First-principles data

[r²SCAN+D4] Zr₄AsN₄Br₂ [R3̄m]: theoretical band gap = 0.00 eV
[DFT-r2SCAN] KBa₃Hf₂Nb₂O₁₂ [P4̄m2]: theoretical band gap = 0.00 eV
[DFT-HSE06] PbYBiZrO6 [P4bm]: theoretical band gap = 2.60 eV
[DD-RSH-CAM with spin-orbit coupling] ZnTiN2 [P3m1]: theoretical band gap = 2.29 eV
[DD-r²SCANH with spin-orbit coupling] ottemannite tin sesquisulfide: theoretical band gap = 1.38 eV [expt.: band gap = 1.1 eV (single crystal, 300 K, indirect, XPS and IPES)]
[DFT-HSE06] MgBe₂O₃ [Imm2]: theoretical band gap = 6.88 eV
[DFT-HSE06] KCa3GaAl2Ge3O14 [Cm]: theoretical band gap = 5.27 eV
[DFT-HSE06] Cs3VTe4 [P213]: theoretical band gap = 1.77 eV
[DFT-HSE06] Cs2Cd3SnSe6 [C2/c]: theoretical band gap = 1.96 eV
[DFT-HSE06] Zn₉Ga₄Te₁₁ [Pmm2]: theoretical band gap = 0.91 eV
[DFT-HSE06] brannerite-type MgV2O6 [C2/m]: theoretical band gap = 4.16 eV
[G0W0 with spin-orbit coupling] Ba₂SbI [R3̄m]: theoretical band gap = 1.84 eV
[DFT-HSE06] PbGe₂Te₃ [P3m1]: theoretical band gap = 0.99 eV
[DFT-HSE06] copper diphosphide [P2₁/c]: theoretical band gap = 1.53 eV [expt.: band gap = 1.55 eV (optical absorption edge at room temperature)]
[DFT-HSE06] Tl₂HgSe₂ [I4/mmm]: theoretical band gap = 0.51 eV
[DFT-r2SCAN] Be2InGa3Sn2As8 [P2]: theoretical band gap = 0.73 eV
[DFT-HSE06] Mg₄SnAs₂Se₃ [I4̄m2]: theoretical band gap = 1.56 eV
[r²SCANh] LiNbMoO₆ [R3]: theoretical band gap = 4.52 eV
[DFT-HSE06] ScSbO₄ [I4̄m2]: theoretical band gap = 4.55 eV
[DFT-HSE06] Sr₄Sb₂Se [Pbam]: theoretical band gap = 1.01 eV
[DFT-r2SCAN] TiNb₂W₂C₅ [R3̄m]: theoretical band gap = 0.00 eV
[an optimally tuned hybrid with spin-orbit coupling] MgCdZn2P4 [P21]: theoretical band gap = 1.32 eV
[PBE0] Ba₅Si₈O₂₁ [C2/c]: theoretical band gap = 7.03 eV
[DFT-HSE06] TlCu2SbS4 [Ama2]: theoretical band gap = 1.64 eV
[DFT-HSE06] rutile MgF2 [P42/mnm]: theoretical band gap = 9.54 eV [expt.: band gap = 12.0 eV]
[DFT-HSE06] ZnGaNbW2O8 [Cmc21]: theoretical band gap = 2.38 eV
[r²SCAN+rVV10] AgMoIO₆ [P4̄2₁m]: theoretical band gap = 2.28 eV
[DFT-r2SCAN] Sc₂TiCN₂ [P3̄m1]: theoretical band gap = 0.00 eV
[DFT-HSE06] SmEr₉Bi₂Pt₂Sn₇Ge₂SiO₄₂ [C2/m] (remark: 4f levels left out): theoretical band gap = 4.55 eV
[DD-r²SCANH with spin-orbit coupling] YBiO3 [P4/nmm]: theoretical band gap = 1.70 eV [expt.: YBiO3 (defective fluorite-type cubic, Fm-3m): smallest direct gap = 3.6 eV (film, spectroscopic ellipsometry and optical transmission)]
[r²SCANh] ScInMoO₆ [Pbcn]: theoretical band gap = 3.14 eV
[DFT-HSE06] HfGeSe3 [R3m]: theoretical band gap = 0.00 eV